Calculations on a two-dimensional (2D) nanosheet of SnMgO2 (uniaxial strain εxx = +1.5%, x ∥ shortest lattice vector) with PBE yield a calculated band gap of 2.41 eV.
Calculations on rhombohedral Al4NPSb2 [R3m] (under an applied pressure of 2 GPa) with r2SCAN yield a volume change of -2.653 %.
With MS2, we obtain for trigonal AgPd [P3m1] a calculated band gap of 0.00 eV.
Calculations on monoclinic Cs2Cu3VF12 [C2/m] with PBE+U yield a lattice parameter along the a axis of 12.43 angstrom, a cell parameter along the b axis of 7.128 angstrom, a cell parameter along the c axis of 8.015 angstrom and a conventional unit-cell parameter β of 121.3 deg.
With r2SCAN, we obtain for rhombohedral CdZnSn2O6 [R3] an electron effective mass of 0.22 m_e.
Calculations on wurtzite AlSb with BLYP yield a bulk modulus K of 42 GPa. Measurements on AlSb (zincblende, F-43m) find a bulk modulus of 58.2 GPa.
Calculations on tetragonal CoAl3 [P4/mmm] with EAM (force field) yield a c44 of 47.00 GPa and a Poisson's ratio νH in the Hill approximation of 0.310.
Calculations on CaF2-type CoSi2 (ε_biax = -4.5% in the (001) plane) with PBEsol (remark: without LO-TO splitting) yield a highest phonon wavenumber at q = 0 (without LO–TO splitting) of 399 cm⁻¹.
Calculations on monoclinic V3S4 [C2/m] with PBEsol yield a mass density of 4.513 g/cm³, a mean nearest-neighbour distance of 2.332 angstrom, a lattice parameter along the a axis of 12.37 angstrom, a cell parameter along the b axis of 3.189 angstrom, a cell parameter along the c axis of 5.794 angstrom and a conventional unit-cell parameter β of 115.2 deg. In the lab, it shows a = 12.638, b = 3.294, c = 5.878 Å (single crystal, single-crystal X-ray diffraction, on the paper's own axes).
Calculations on cubic TiAg3 [Pm-3m] with r2SCAN yield a density of states within about 0.2 eV of the Fermi energy of 0.952 states/eV per atom, an average Fermi velocity of 3.424 10⁵ m/s, a degree of spin polarisation around EF of 48.13 % and a maximum atom-resolved spin moment of 1.282 Bohr magnetons.
With r2SCAN, we obtain for cubic BN [F-43m] (-3% uniaxial deformation along [111]) a calculated band gap of 4.85 eV. Experimentally, unstrained BN (cubic, F-43m) has a band gap of 6.36 eV.
With MACE-MPA-0 (machine-learned potential), we obtain for PtNi2 [Cmmm] a relative energy E_rel (reference: I4/mmm ordering) of -31.92 meV/atom.